Compound & Symmetry & Case & Theory & Remark & E_form [eV/atom] & measured \\
\hline
Td-tungsten telluride & - & ultrathin sheet, 1 layer & PET-OMat-S (machine-learned potential) & doubtful: it includes the strain energy of another functional's geometry & -0.09 & - \\
Cd2SeTe & P3m1, No. 156 & - & MS2 & doubtful: it includes the strain energy of another functional's geometry & -0.46 & - \\
TiPd2Te4Se2 & P3m1, No. 156 & - & PBE+D3(BJ) & - & -0.42 & - \\
Co2Ni2Cu & R-3m & - & MACE-MPA-0 (machine-learned potential) & - & 0.04 & - \\
lanarkite-type lead oxymolybdate & - & - & DFT (PBE) & - & -1.71 & formation enthalpy = -1274 kJ/mol (298.15 K, solution calorimetry) \\
Nb2CN & Imm2, No. 44 & - & DFT (r2SCAN) & - & -0.85 & - \\
TeCrO6 & Pm, No. 6 & - & DFT (r2SCAN) & doubtful: it includes the strain energy of another functional's geometry & -1.10 & - \\
Cu2AlGaS4 & I-4, No. 82 & - & DFT (PBE) & - & -0.70 & - \\
WReSe4 & Cm, No. 8 & - & PBE+D3(BJ) & - & -0.33 & - \\
NbRu2Al & Fm-3m, No. 225 & - & DFT (PBEsol) & doubtful: it includes the strain energy of another functional's geometry & -0.63 & - \\
Zn6TeS2Se3 & C2 & - & DFT (PBEsol) & - & -0.65 & - \\
LiBiCl4 & C2/m, No. 12 & ultrathin sheet, 1 layer & PET-OMat-S (machine-learned potential) & doubtful: it includes the strain energy of another functional's geometry & -1.42 & - \\
quartz-type gallium orthophosphate & - & - & DFT (r2SCAN) & - & -2.35 & formation enthalpy = -1413 kJ/mol, or -2.441 eV/atom (trigonal) \\
Ruddlesden–Popper Li2SrNb2O7 & Cmcm, No. 63 & - & DFT (PBEsol) & - & -2.80 & - \\
ZrAsPS6 & Pm, No. 6 & - & DFT (PBEsol) & doubtful: it includes the strain energy of another functional's geometry & -0.67 & - \\
InAlO3 & Cm & - & DFT (PBEsol) & - & -2.25 & - \\
Sc2In2AlN5 & R3m, No. 160 & - & DFT (PBE) & doubtful: it includes the strain energy of another functional's geometry & -0.80 & - \\
Ni3Ga2Sb2 & C2/m, No. 12 & - & DFT (LDA) & doubtful: it includes the strain energy of another functional's geometry & -0.19 & - \\
bismuth disulfide (BiS2) & C2/m, No. 12 & - & PET-OMat-S (machine-learned potential) & - & -0.26 & - \\
PbGeSi6C6Sn2 & Pm, No. 6 & - & AM05 & doubtful: it includes the strain energy of another functional's geometry & 0.29 & - \\
monoclinic zirconium oxide & P2_1/c, No. 14 & - & DFT (r2SCAN) & doubtful: it includes the strain energy of another functional's geometry & -3.74 & formation enthalpy = -263.04 kcal/mol (α, monoclinic, single crystal, 298.15 K) \\
Cd2SnSiO6 & R3, No. 146 & - & r2SCAN+D3(BJ) & doubtful: it includes the strain energy of another functional's geometry & -1.89 & - \\
Al5InP6 & Cm, No. 8 & - & DFT (PBE) & doubtful: it includes the strain energy of another functional's geometry & -0.56 & - \\
ZrPI & P3m1 & sheet, 1 layer & PBE+D3(BJ) & - & -0.84 & - \\